Simulation summary

crystal	space group	experiment	method	volume [Å³/atom]
NaNi30Zn20InGe4	No. 12	-	r2SCAN meta-GGA	11.8
CaAg4PbBi2Cr16O56	No. 79	-	r2SCAN meta-GGA	14.4
spinel CdCr2O4	No. 227	volume = 11.34 Å³/atom (diffraction)	r2SCAN meta-GGA	11.4
Sc12V8C19	No. 10	-	r2SCAN meta-GGA	11.3
Cu4Al4PSe6Br	No. 216	-	DFT (PBEsol)	21.2
AlNb4N5	No. 194	-	r2SCAN meta-GGA	10.3
Cu4WO5	P4/nmm	-	r2SCAN+U+rVV10	14.2
Mg5Be11Ga2Te18	P1	-	HSEsol	25.5